Simulation summary

Calculations on CdSnSbCl [Amm2] with PET-OMAD-S (machine-learned potential) yield a heat of formation of -0.25 eV atom⁻¹.
With PET-OMAD-S (machine-learned potential), we obtain for Pb3CdSSe3 [R3m] a lowest zone-center optical phonon frequency (negative if imaginary) of 38.71 cm^-1.
Calculations on Ag3NbS4 [P-43m] with PET-MAD-S 1.6 (machine-learned potential) yield a Voigt–Reuss–Hill shear modulus of 14.49 GPa, a Young's modulus (Voigt–Reuss–Hill average) of 35.55 GPa, a single-crystal elastic constant C11 of 52.03 GPa, a single-crystal elastic constant C12 of 6.57 GPa, a single-crystal elastic constant C44 of 10.63 GPa and a VRH Poisson's ratio of 0.227.
Calculations on ordered GaSe0.75S0.25 [P3m1] (-1% [1-100] uniaxial strain) with PBE+D3(BJ) yield a volume of 23.7 Å3/atom.
With TPSS, we obtain for Pb2Ge3Si7 [Cm] an electronic DOS in a window of about ±0.4 eV centered on the Fermi energy of 0.234 states/eV per atom.
With PBEsol, we obtain for TiPtSi2 [Pmn21] a volume of 14.1 Å3/atom.
Calculations on TiGeSi2N4O2 [P1] (-1% [010] uniaxial strain) with LDA (remark: doubtful) yield an average electron effective mass of 1.34 mₑ.
Calculations on ReSSe [R3m] with r²SCAN+D3(BJ) yield a volume of 18.7 Å3/atom.
With PBEsol0, we obtain for ScAsO4 [I-4m2] (on the lattice of ScSbO4) a computed direct gap Eg,dir of 6.883 eV.
Calculations on Ru4GeSi3 [R3] (on the lattice of Fe4GeSi3) with PBEsol yield a ⟨dNN⟩ of 2.316 Å and an average Ru-site bond length (13 nearest neighbors) of 2.556 Å.
Calculations on AuInO2 [P63/mmc] (+1.2% [11-20] uniaxial strain) with PET-OMat-S (machine-learned potential) yield an energy relative to the unstrained structure of 0.730 meV/atom and an axial stress under uniaxial loading (tensile positive) of 1.255 GPa.
With PBE, we obtain for SnSi5Ge6 [P-4m2] a heat of formation of 0.06 eV atom⁻¹.
Calculations on ordered W0.75Mo0.25C [Imm2] (-1.5% [100] uniaxial strain) with MACE-MPA-0 (machine-learned potential) yield an energy relative to the unstrained structure of 4.525 meV/atom and an axial stress under uniaxial loading (tensile positive) of -9.530 GPa.
Calculations on Ge2Ga2Te5 [P-3m1] ((0001) biaxial strain, ε = +2.4%) with r²SCAN+rVV10 (remark: doubtful: the k-mesh, or the interpolation on it, may be too coarse) yield an electronic DOS in a window of about ±0.2 eV centered on the Fermi energy of 0.305 states/eV per atom.
Calculations on Ti2PtAu [P4/mmm] with PET-OMat-S (machine-learned potential) yield a lowest zone-center optical phonon frequency (negative if imaginary) of 69.85 cm^-1.
Calculations on CdS [F-43m] (on the lattice of CdSe) with GW (G0W0 from PBE) yield a computed direct gap Eg,dir of 1.576 eV. Measurements on unstrained CdS (P63mc) find a band gap of 2.42 eV.
Calculations on NbP [P63/mmc] (started as wurtzite) with PBE yield a volume of 19.4 Å3/atom.
Calculations on TaW2MoP4 [Pmm2] (+3% [100] uniaxial strain) with PBE yield an electronic DOS in a window of about ±0.2 eV centered on the Fermi energy of 0.407 states/eV per atom, an energy relative to the unstrained structure of 10.61 meV/atom and an axial stress under uniaxial loading (tensile positive) of 7.556 GPa.
Calculations on Cd3ZnSe2Te2 [Cm] (-3% uniaxial strain along [001]) with r²SCAN yield a harmonic average of the effective mass of holes over crystal directions of 0.232 mₑ, an energy relative to the unstrained structure of 4.097 meV/atom and an axial stress under uniaxial loading (tensile positive) of -1.335 GPa.
With PBE, we obtain for ordered Hf0.5Zr0.5C [R-3m] ((0001) biaxial strain, ε = +3%) a computed band-gap energy of 0.00 eV.
With PET-OMAD-S (machine-learned potential), we obtain for AuBi4 [Ccce] a heat of formation of 0.01 eV atom⁻¹.
Calculations on YBiV2O8 [I-4m2] ((110) biaxial strain, ε = -3%) with PBEsol yield a relative change in the (110) interplanar spacing of 4.283 %.
Calculations on MgNi2O3 [P-3m1] ((0001) biaxial strain, ε = -1%) with PBEsol yield a volume of 9.0 Å3/atom.
With PBE, we obtain for SrCaRu2O6 [I-42m] ((100) biaxial strain, ε = +3%) an electronic DOS in a window of about ±0.2 eV centered on the Fermi energy of 0.403 states/eV per atom, a near-EF spin polarization of -55.93 %, a maximum local spin moment of 1.403 Bohr magnetons, an energy relative to the unstrained structure of 16.60 meV/atom and a mean in-plane normal stress in the tension-positive convention of 7.376 GPa.
With MACE-MPA-0 (machine-learned potential), we obtain for In2MgPb [P63/mmc] a lowest zone-center optical phonon frequency (negative if imaginary) of -60.45 cm^-1.
With PBEsol, we obtain for monoclinic LiVO3 [C2/c] (-3% [001] uniaxial strain) a cell length a of 10.28 Å, a lattice parameter b of 8.424 Å, a lattice constant c of 5.651 Å, a theoretical density of 3.085 g/cm³, a ⟨dNN⟩ of 1.739 Å and a minimum first-shell distance around Li of 1.975 Å. When LiVO3 (C2/c) is measured, a = 10.155, b = 8.421, c = 5.881 Å (powder XRD, on the paper's own axes). When unstrained LiVO3 (C2/c) is measured, the density is 3.005 g/cm³ (single crystal, Archimedes).
With PBE, we obtain for Cs2SiS4 [C2/m] (in the Cs2SiSe4 lattice) a computed band-gap energy of 2.56 eV.
Calculations on Cu3Au-type MnNi3 with SevenNet-0 (machine-learned potential) yield a lowest zone-center optical phonon frequency (negative if imaginary) of 191.3 cm^-1.
With rSCAN, we obtain for LiCaP [P-62m] ((0001) biaxial strain, ε = +2%) a computed band-gap energy of 1.76 eV.
Calculations on a freestanding sheet of Sb2OTe2 (isotropic in-plane strain of -0.75%) with PBE yield a ⟨dNN⟩ of 2.503 Å, a distance between the outermost atomic planes of 4.211 Å, a minimum first-shell distance around Te of 2.788 Å and a maximum distance from Te to its first-shell neighbors of 3.068 Å.
Calculations on a freestanding sheet of ZrTiP2Cl2 with CHGNet 0.3.0 (machine-learned potential) yield an in-plane ⟨Y2D⟩ of 37.10 N/m.
Calculations on Cu2ScGaO4 [P-3m1] with PBE yield a Voigt–Reuss–Hill shear modulus of 48.70 GPa, a Young's modulus (Voigt–Reuss–Hill average) of 130.8 GPa, a single-crystal elastic constant C11 of 198.4 GPa, a single-crystal elastic constant C12 of 73.33 GPa and a single-crystal elastic constant C13 of 93.26 GPa.